DFT results

r²SCAN gives rhombohedral beta-CuCNS (uniaxial strain ∥ [11-20]: -1%) (remark: without LO-TO splitting) a top optical phonon of 2201 cm-1. As measured, unstrained CuCNS (3-layer polytype, R3m) has a highest zone-centre phonon of 2173 cm⁻¹ (powder, Raman).
SevenNet-l3i5 (machine-learned potential) gives TiZnAl2 (I4/mmm) a volume of 15.7 Å³/atom.
r²SCAN+D3(BJ) predicts that epsilon-InSe (biaxial ε∥ = +1.2%, (0001) plane) has a volume of 30.0 Å³/atom.
PBEsol predicts that CSi13 (R3m) (remark: without LO-TO splitting) has a top optical phonon of 722 cm-1.
r²SCAN predicts that MgTaN2 (I41/amd) (remark: without LO-TO splitting) has a top optical phonon of 593 cm-1.
HSE06 predicts that Cs2ZnF5 (P4/mmm) (biaxial ε∥ = +1%, (001) plane) has a lowest optical phonon at the zone centre (negative if imaginary) of 50.10 cm⁻¹.
GFN1-xTB (tight binding) predicts that GeSi5C5Sn (P3m1) (under an applied pressure of 5 GPa) has a volume of 12.7 Å³/atom.
DD-RSH-CAM predicts that AgScSO5 (C2/c) has a calculated smallest direct gap of 6.156 eV.